Simulation summary

Within HSE06, Ag₂CaI₄ (C2/m, monoclinic) is found to have a calculated minimum direct band gap of 3.330 eV.
Within PBEsol, CrRu4 (I4/m) is found to have a density of 11.64 g/cc, a mean nearest-neighbour distance of 2.628 Å, an a-axis lattice constant of 5.912 Å, a c of 3.726 Å and an average of the 12 shortest interatomic distances from the Ru site of 2.642 Å.
Within PBEsol, NiCu4Al2 (R-3m) is found to have an E_form of -0.13 eV per atom.
Sn2In2Te5 (P-3m1) was studied in LAK, where its calculated energy gap equals 0.00 eV.
Ta₁₁Mo (Immm, orthorhombic) was studied in HSE12s, where its density of electronic states g(E) within roughly 0.4 eV on either side of the Fermi level equals 0.997 states/eV per atom.
Within HSE06, NiWSb₂ (P6₃/mmc, hexagonal) (remark: without LO-TO splitting) is found to have a highest-frequency Γ mode without LO–TO splitting of 230 1/cm.
Within PBEsol, Sc₄GaC₂Bi (P6̄m2, hexagonal) is found to have an elastic stiffness constant C33 of 172.3 GPa, an elastic stiffness constant C44 of 49.13 GPa, a Poisson's ratio from the Hill-averaged bulk and shear moduli of 0.240, an aggregate compressional wave velocity V_P of 5.547 km/s, a polycrystalline transverse sound velocity of 3.243 km/s and an elastic-constant Debye temperature T_D of 412.0 K.
Within rev-vdW-DF2, TaPtSe₄ (P2/m, monoclinic) (at 2 GPa) is found to have an average volume per atom of 21.5 Å³/atom.
Ca₂Ag₇AuP₄ (Pm, monoclinic) ((001) in-plane biaxial strain of +2.4%) was studied in PBEsol, where its average volume per atom equals 18.4 Å³/atom.
Within HSE06, Au₆In₂Ge (C2/m, monoclinic) (with the lattice vectors of Au₆In₂Ag) is found to have a calculated energy gap of 0.00 eV.
Nb₄Cu₃ (P6/mmm, hexagonal) was studied in r2SCAN, where its a-axis lattice constant equals 4.943 Å, its c equals 5.026 Å, its density equals 8.778 g/cc and its mean nearest-neighbour distance equals 2.564 Å.
Within HSE06, Hg₂Cd₃Te₅ (R3m, rhombohedral) is found to have an a-axis lattice constant of 4.643 Å, a c of 56.80 Å, a density of 6.467 g/cc, a mean nearest-neighbour distance of 2.841 Å, a shortest Cd–neighbor distance in the first coordination shell of 2.840 Å and a longest Cd bond length in the first coordination shell of 2.848 Å.
Within r2SCAN, UAs (Fm-3m) (remark: doubtful) is found to have a bulk modulus B of 68 GPa. In the lab, it shows a bulk modulus of 98 GPa (high-pressure X-ray diffraction).
Within HSE06+BSE, alpha-CF4 (C2/c) (at 1 GPa) is found to have a binding energy E_b of the lowest-energy direct exciton of 3.380 eV, an excitation energy of the lowest-lying bright excitonic state of 9.764 eV and a 589 nm refractive index with excitonic contributions included of 1.364.
CuCr4AlSe8 (F-43m) (+1% uniaxial strain along [110]) was studied in PBEsol, where its density equals 5.524 g/cc, its mean nearest-neighbour distance equals 2.424 Å, its shortest Al–neighbor distance in the first coordination shell equals 2.414 Å, its longest Al bond length in the first coordination shell equals 2.420 Å and its average strain perpendicular to the loading direction equals -0.317 %.
Within r²SCAN+rVV10, Cs2NiCl5 (P4/mmm) is found to have an average volume per atom of 31.0 Å³/atom.
Within r²SCAN-L, Y4PAsSb2 (P2/m) (remark: doubtful: it includes the strain energy of another functional's geometry) is found to have an E_form of -1.51 eV per atom.
Within r2SCAN, V₄TiC₅ (R3̄m, rhombohedral) is found to have a density of 5.672 g/cc, a mean nearest-neighbour distance of 2.079 Å, an a-axis lattice constant of 2.957 Å, a c of 36.14 Å and an average of the 6 shortest interatomic distances from the V site of 2.080 Å.
Within PBEsol, MnFe₄Pt₃Co₄ (Pmmm, orthorhombic) (remark: doubtful: it relaxed to a cell whose proportions differ from the given one's by over 8%) is found to have a lowest q = 0 optical phonon frequency ν_opt (minus sign if imaginary) of 76.53 1/cm.
Within LDA, FeSi2 (Fm-3m) is found to have an average volume per atom of 12.4 Å³/atom. Experimentally, FeSi2 (P4/mmm) has a volume of 12.88 Å³/atom (diffraction).
Within PBEsol, Hf₂Zr₂Pt₃Au (Amm2, orthorhombic) is found to have a density of electronic states g(E) within roughly 0.4 eV on either side of the Fermi level of 0.835 states/eV per atom and an energy relative to the I4mm ordering of -8.031 meV atom⁻¹.
Within r2SCAN, Ti₃MoAl₈ (Cm, monoclinic) is found to have an E_form of -0.42 eV per atom.
B5P2AsSb2 (P1) (P1 order with 56% unlike pairs) was studied in PBEsol, where its static k value equals 11.2.
Within r2SCAN, Ti₂Zr₂O (P4/mmm, tetragonal) ((110) in-plane biaxial strain of +1.6%) is found to have an a-axis lattice constant of 4.531 Å, a c of 4.147 Å, a density of 5.739 g/cc, a mean nearest-neighbour distance of 2.350 Å, a shortest Zr–neighbor distance in the first coordination shell of 2.266 Å and a longest Zr bond length in the first coordination shell of 2.266 Å.
Within PBEsol, a 2D sheet of Ga₄TeSeS₂ (uniaxial strain of +1.5% parallel to the shortest primitive vector) (remark: doubtful) is found to have an ionisation energy of 5.75 eV.
TaCoNi₂ (Amm2, orthorhombic) ((001) in-plane biaxial strain of +3%, no out-of-plane cell relaxation) was studied in EAM (force field), where its strain energy per atom equals 29.85 meV atom⁻¹ and its mean in-plane stress (negative in compression) equals 12.27 GPa.
zirconium pentatelluride (Cmcm, orthorhombic) was studied in rev-vdW-DF2, where its average volume per atom equals 33.5 Å³/atom.
Within HSE06, Cd₂SeTe (P4̄m2, tetragonal) ([100] axis strained uniaxially by +2%) is found to have a calculated minimum direct band gap of 1.010 eV.
Au₂I₄BrCl (Pm, monoclinic) (with the lattice vectors of Cu₂I₄BrCl) was studied in DSH, where its calculated energy gap equals 1.84 eV.
triclinic tetrathiafulvalene (C₆H₄S₄) (at 1.5 GPa) was studied in GW (G0W0 from r²SCAN), where its calculated energy gap equals 3.26 eV.
Within PET-OMat-S (machine-learned potential), Pb3Sn3S2Se4 (P-3m1) is found to have an elastic stiffness constant C44 of 39.36 GPa, a Poisson's ratio from the Hill-averaged bulk and shear moduli of 0.286, an aggregate compressional wave velocity V_P of 3.430 km/s, a polycrystalline transverse sound velocity of 1.877 km/s and an elastic-constant Debye temperature T_D of 205.4 K.
Ge₂Sb₂Se₅ (Cm, monoclinic) (+1.5% strain along the [100] axis, no transverse cell relaxation) was studied in HSE06 (remark: doubtful: the cells may differ in a second way, such as a distortion that only some of them made, so their differences needn't come from the stated change), where its calculated minimum direct band gap equals 0.352 eV.